Computed values

Compound  Symmetry  Case  Method  Average volume per atom [A^3/atom]  experimental value
TiFe3Ba4O12  Im-3, No. 204  -  r²SCAN+U  12.6  -
WCrI2Cl4  P-1, No. 2  -  r²SCAN+U  31.7  -
AlHF4  P2_1/c, No. 14  -  r2SCAN  10.6  -
Co4YB  P6/mmm, No. 191  spin-paired calculation  r2SCAN  11.8  Co4YB (P6/mmm): volume = 12.54 Å³/atom (diffraction)